Computed values

[HSE06] rhombohedral MgAs2N4 (R-3, No. 148): computed smallest valence-to-conduction band separation at the same k-point = 4.09 eV, computed energy gap including spin-orbit interaction = 3.94 eV
[r²SCAN] hexagonal La11LuZn11GeSi12 (P-6m2, No. 187): net spin moment = 0.00 μB per atom
[r²SCAN] Sr2Ru3O8 (C2/m), (111) surface: surface formation energy = 0.92 J/m^2
[r²SCAN] monoclinic silica (C2/c, No. 15), (100) surface: ionization energy = 7.46 eV; vs experimental value: SiO2 (amorphous): ionisation energy = 9.4 eV
[r2SCAN+rVV10] LaCO (C2/m): net spin moment = 0.00 μB per atom
[r²SCAN] orthorhombic Rh11PdIn20Ga4Te4 (Amm2, No. 38), (100) surface: work function Φ = 4.16 eV
[PBEsol] tetragonal Na2PtCuAl4Ge2 (I4/mmm, No. 139): calculated density = 5.18 g cm⁻³, decomposition energy ΔEd (compound minus competing phases) = 21 meV per atom, Fermi-level density of states = 0.09 per eV per atom
[r²SCAN] Ta2Pd3 (Pmmm): mean atomic volume = 15.9 Å^3/atom
[r²SCAN] orthorhombic MgBeH4 (Pnma, No. 62): incompressibility = 37 GPa
[r²SCAN] hexagonal Co3Si (P63/mmc, No. 194): mean atomic volume = 10.6 Å^3/atom
[a fit to the RPA's screening (on r2SCAN's bands)] Li2Sr2GaAlN4 (P-1): reciprocal screening length = 1.33 Å⁻¹
[r2SCAN+rVV10] Sc2TeO6 (P321), (11-20) surface (remark: from the mean of two faces 0.8 eV apart): ionisation potential from a semi-local functional = 7.17 eV, semilocal electron affinity χ = E_vac − EC = 3.44 eV
[r²SCAN] cubic Co2TiGe (Fm-3m, No. 225), (331) surface: surface formation energy = 2.40 J/m^2
[r²SCAN] FeB-type YPt (Pnma, No. 62), (101) surface: surface formation energy = 1.31 J/m^2
[r²SCAN] monoclinic Li4Ca3Si2N6 (C2/c, No. 15): net spin moment = 0.00 μB per atom
[r2SCAN+rVV10] monoclinic Cs18O4Te3 (P21/m, No. 11): mean atomic volume = 49.3 Å^3/atom
[r²SCAN] Na2V6C11 (Fmmm): formation energy = -0.27 eV atom⁻¹
[HSE06] SrTaO2N (Cmcm): computed smallest valence-to-conduction band separation at the same k-point = 1.96 eV, computed energy gap including spin-orbit interaction = 1.94 eV; vs experimental value: SrTaO2N (alloy, I4/mcm): band gap = 2.11 eV; SrTaO2N (perovskite, I4/mcm): optical gap = 2.1 eV (powder, 298 K, diffuse reflectance onset)
[HSE06 with spin-orbit coupling] B14As3P11 (P-4m2): minimum direct gap minus fundamental gap from HSE06 with spin-orbit coupling = 0.00 eV, HSE06 energy gap without minus with spin-orbit interaction = 0.05 eV
[r²SCAN] orthorhombic V2TeO7 (P212121, No. 19): mean atomic volume = 17.1 Å^3/atom
[r²SCAN] orthorhombic La2BeB7 (Pmc21, No. 26), (010) surface: surface formation energy = 1.90 J/m^2
[r²SCAN] Cd4Ni3O10 (P21/c): incompressibility = 133 GPa
[r2SCAN+rVV10] rhombohedral SrCaS2 (R-3m, No. 166), (10-14) surface: surface formation energy = 0.59 J/m^2
[r²SCAN] triclinic Lu4Hf3O12 (P-1, No. 2): net spin moment = 0.00 μB per atom
[r²SCAN] monoclinic La2HfRuO6 (P21/c, No. 14), (010) surface: surface formation energy = 1.45 J/m^2
[r²SCAN] beta-MoO3 (P21/c), (001) surface: surface formation energy = 0.28 J/m^2
[r2SCAN+U] monoclinic Ni3SiO5 (C2/m, No. 12): formation energy = -1.82 eV atom⁻¹
[r2SCAN+rVV10] orthorhombic Pb2InTe2Br (Immm, No. 71): shear modulus of elasticity = 15 GPa, modulus of elasticity in tension = 39 GPa
[r²SCAN] tetragonal BaMgSn (P4/nmm, No. 129), (001) surface: work function Φ = 1.73 eV
[r2SCAN+rVV10] CsSn9Se12S6 (P-3m1): mean atomic volume = 32.9 Å^3/atom
[r2SCAN+rVV10] MgGaS2Cl (R3m): formation energy = -1.42 eV atom⁻¹
[HSE06] Mg3Zn12GeF32 (C2): computed energy gap including spin-orbit interaction = 4.72 eV